{"formula": "cubic BaSnO3", "sg": "Pm-3m", "measured": "longitudinal speed of sound 6373 m/s (cubic, ceramic, ultrasonic pulse-echo), transverse speed of sound 3.82 km/s (polycrystal, 95% dense, 295 K, ultrasonic pulse-echo), Debye temperature 497 K (single crystal, calorimetric, flux-grown, undoped)", "xc": "DFT-r2SCAN", "K/G": 1.54, "speed of longitudinal sound waves [km/s]": 6.42, "S-wave velocity V_S [km/s]": 3.79, "average speed of sound [km/s]": 4.20, "θ_D [K]": 517, "theoretical minimum κ_L [W/m·K]": 1.3}
{"formula": "Mg5ZrPd6", "sg": "Immm", "xc": "DFT-r2SCAN", "Zr 4d electron count per atom (filled states)": 3.0, "occupied Zr 4d band center relative to the Fermi level [eV]": -3.02, "Pd 4d electron count per atom (filled states)": 9.5, "occupied Pd 4d band center relative to the Fermi level [eV]": -3.42}
{"formula": "FrH4N2O2P", "sg": "P43212, no. 96", "xc": "DFT-r2SCAN", "average Bader charge of Fr [e]": 0.91, "average Bader charge of P [e]": 3.74, "average Bader charge of O [e]": -1.58, "average Bader charge of N [e]": -1.59, "average Bader charge of H [e]": 0.42}
{"formula": "intermetallic Sr3Au4In4", "sg": "Immm, no. 71", "xc": "DFT-r2SCAN", "real part ε_1 of the complex permittivity for 633 nm light": -4.9, "Im(ε) at 633 nm": 14}